Computed values

| Compound | Symmetry | Case | Method | Remark | Result | measured |
|---|---|---|---|---|---|---|
| wurtzite InP | P63mc | (10-10) surface, 14.6 Å film | revPBE | - | ionisation energy 5.08 eV | InP (phase not stated): ionisation energy = 5.69 eV (photothreshold) |
| (010) Pt2AuAg surface | No. 12 | 8.4 Å thick film | DFT (PBEsol) | - | electron work function 5.03 eV | - |
| RbAuCl3 | C2/m | - | revTPSS | - | average electron effective mass 0.33 m_0 | - |
| (11-20) MoIr surface | No. 187 | 8.2 Å thick film | PET-OMAD-S (machine-learned potential) | - | surface energy γ 3.07 J/m2 | - |
| (100) In2Ga3As5 surface | No. 5 | 4.6 Å thick film | DFT (PBEsol) | - | surface energy γ 0.92 J/m2 | - |
| Mg3SSe2 | P3m1 | (11-20) surface, 8.3 Å film | DFT (PBEsol) | - | E_vac − E_CBM 3.44 eV | - |
| (100) PtCu5 surface | No. 12 | 20.9 Å thick film | r2SCAN meta-GGA | - | surface energy γ 1.72 J/m2 | - |
| (100) PtNi5 surface | No. 65 | 7.2 Å thick film | DFT (PBE) | - | surface energy γ 2.10 J/m2 | - |
| PdPtTe2 | No. 160 | Bi-for-Te substitution (Bi_Te) (next to 3 Pd), 1 in every 14 substituted | PBE+D3(BJ) | - | lattice parameter along the a axis 3.989 angstrom; c 19.41 angstrom; doped-site bond distance d_avg, averaged over the 3 nearest neighbours 2.699 angstrom; relative change in volume per atom 0.374 % | - |
| HfZr7N8 | C2/m | Bi substituting for Zr (site 2 of 4), 1 in 14 | r2SCAN meta-GGA | - | mean density of states in a window of roughly ±0.4 eV centred on E_F 0.328 states/eV per atom | - |
| 6R-TaS2 | - | nanosheet, 4 monolayers | DFT (PBE) | doubtful | electron work function 5.91 eV | TaS2 (P63/mmc): work function = 5.6 eV |
| Sb2Te3 | - | nanosheet | PBE+D3 | - | ΔE_f 0.01 eV/atom | - |
| PdNiGeSi | No. 11 | - | DFT (PBE) | - | lattice parameter along the a axis 5.488 angstrom; b-axis length 3.449 angstrom; c 6.114 angstrom; ρ 7.628 g/cm³; mean NN distance 2.385 angstrom; β (conventional cell) 90.31 degrees | - |
| (110) beta-SiC surface | - | hydrogen-terminated film, 7.7 Å thick | DFT (PBE) | - | E_vac − E_CBM 3.06 eV | - |
| (10-10) hexagonal GaP surface | - | 10.1 Å thick film | HSE06@PBE | - | calculated minimum direct energy gap 2.240 eV | GaP (wurtzite, P63mc): band gap = 2.13 eV (nanostructure, 4 K) |
| BiCrS2Br2 | No. 25 | nanosheet, thickness 1 layer | vdW-DF2 | - | spin polarization ratio near the Fermi energy 99.95 %; maximum local spin moment 3.141 μB | - |
| Hf2Te3S3 | - | Se-for-Te substitution (Se_Te) (site 3 of 3) in a sheet, +1% in-plane biaxial strain, 1 in 12 substituted | DFT (PBEsol) | doubtful | substitutional energy -0.49 eV | - |
| HfZr2S2Se2Te2 | C2 | - | r²SCAN+rVV10 | doubtful: it includes the strain energy of another functional's geometry | excess enthalpy over a mechanical mixture of C2 Hf3S2Se2Te2 and C2 Zr3S2Se2Te2 0.779 meV/atom | - |
| Al3V3C4O4 | No. 6 | neutral O vacancy (Vac_O) (next to 3 V), supercell of 28 atoms | DFT (PBE) | - | mean density of states in a window of roughly ±0.4 eV centred on E_F 0.358 states/eV per atom; spin polarization ratio near the Fermi energy 54.49 %; net spin magnetization integrated over the cell 4.908 μB; maximum local spin moment 1.009 μB | - |
| Ti3VO8 | No. 8 | - | WC | - | calculated VBM–CBM gap 0.28 eV | - |
| cattierite (CoS2) | - | (001) face, 8.1 Å thick film | DFT (PBE) | doubtful: it includes the strain energy of another functional's geometry | surface energy γ 0.59 J/m2 | - |
| Heusler LiIrGa2 | - | - | optB86b-vdW | - | calculated VBM–CBM gap 0.00 eV | band gap = 0 eV (a metal, no gap) |
| Sc2GaPO7 | No. 8 | - | DFT (PBEsol) | - | harmonic average of the effective mass of holes over crystal directions 2.671 m_0 | - |
| (010) GaAl3N4 surface | No. 8 | 7.8 Å thick film | DFT (PBEsol) | - | ionisation energy 5.75 eV | - |
| ZrW2 | No. 227 | Nb-for-W substitution (Nb_W), 1 in every 16 substituted | DFT (PBE) | - | substitutional energy 0.29 eV | - |
| cubic perovskite BaSnO3 | - | - | HSE06@PBE | - | calculated widest band gap in the vicinity of the Fermi level 2.090 eV; calculated HOMO-LUMO gap 2.090 eV | band gap = 3.1 eV (perovskite) |
| FeNi2 | I4/mmm | (110) surface, 3.6 Å film | SevenNet-l3i5 (machine-learned potential) | - | surface energy γ 1.61 J/m2 | - |
| ferroelectric LiTaO3 | R3c | - | SevenNet-0 (machine-learned potential) | - | mean atomic volume 10.9 Å³/atom | volume = 10.57 Å³/atom (293 K, diffraction) |
| (100) KNa2AsO4 surface | No. 121 | 8.6 Å thick film | r2SCAN meta-GGA | - | E_vac − E_CBM 2.68 eV | - |
| Ga3AlAs4 | No. 6 | - | DFT (PBE) | - | harmonic average of the effective mass of holes over crystal directions 0.130 m_0 | - |
| Sn5SeTe4 | No. 166 | - | PET-OMat-S (machine-learned potential) | - | softest optical mode frequency at q = 0 (negative if unstable) -33.88 cm^-1 | - |
| (100) CoCuAl2 surface | No. 31 | 6.2 Å thick film | DFT-LDA | - | mean density of states in a window of roughly ±0.2 eV centred on E_F 0.698 states/eV per atom | - |